Simulation summary

## Y4Co4Ga in C2/m, neutral Co vacancy (10-fold site), 27-atom cell
r²SCAN results
average DOS within approximately ±0.4 eV of the Fermi level: 0.936 states/eV per atom

## Mn2GeI6 in P-31m
rVV10 results
remark: not the ground state; doubtful
mh* (harmonic average over directions): 0.619 m₀

## rammelsbergite (NiAs2)
PET-OMat-S (machine-learned potential) results
cell volume per atom: 16.6 Å3/atom
observed: volume 16.29 Å³/atom (diffraction)

## Pd2Au3In in Fddd, gallium-on-indium substitution, Ga doping level: 16.7%
r2SCAN+SOC results
average DOS within approximately ±0.4 eV of the Fermi level: 0.331 states/eV per atom

## AgZnPO4 in I-4, Sb substituting for P, 1 in 5
r2SCAN+rVV10 results
substitution energy E_sub: 5.08 eV

## rocksaline MgMoN2, germanium-on-molybdenum substitution, Ge doping level: 12.5%
r²SCAN results
calculated widest DOS gap near the Fermi level EF: 0.816 eV
calculated occupied-unoccupied gap: 0.087 eV

## Zn2In3 (100) in P4/mbm, 10.8 Å thick film
HSE06 results
calculated band gap: 0.00 eV

## Y2ZnIn in Fm-3m, neutral yttrium-site vacancy, 32-site supercell
r²SCAN results
average DOS within approximately ±0.4 eV of the Fermi level: 0.631 states/eV per atom